First-principles data

We ran GGA-PBEsol on Ge2SnSi5 (Cm) and found that its volume is 23.5 Å³ per atom.

We ran PET-MAD-S 1.6 (machine-learned potential) on Al2 N4 Sc1 Y1 (P2/m) and found that its volume is 10.6 Å³ per atom.

When ordered Sr$_{0.8}$Ca$_{0.2}$O (I4/m) is calculated with vdW-DF3-opt2, the volume is 16.4 Å³ per atom.

We ran HSE06+D3(BJ) on Mo1 S6 W2 (Cm) (+2.4% biaxial strain parallel to (001)) and found that its volume is 17.4 Å³ per atom.

We ran HSE on Te1 Zn1 (P6$_4$22) (+2.4% biaxial strain parallel to (11$\bar{2}$0)) and found that its volume is 26.9 Å³ per atom. In experiments on unstrained Te1 Zn1 (F-43m), the volume is 28.22 Å³/atom (diffraction).

When S1 Te1 W1 (R3m) is calculated with rev-vdW-DF2, the volume is 21.5 Å³ per atom.

When As4 Cs1 H4 Rb3 (P1) is calculated with r2SCAN+D4, the volume is 26.5 Å³ per atom.

When Ag2 C3 Cu1 N3 S3 (Cm) is calculated with PET-OMAD-S (machine-learned potential), the volume is 19.8 Å³ per atom.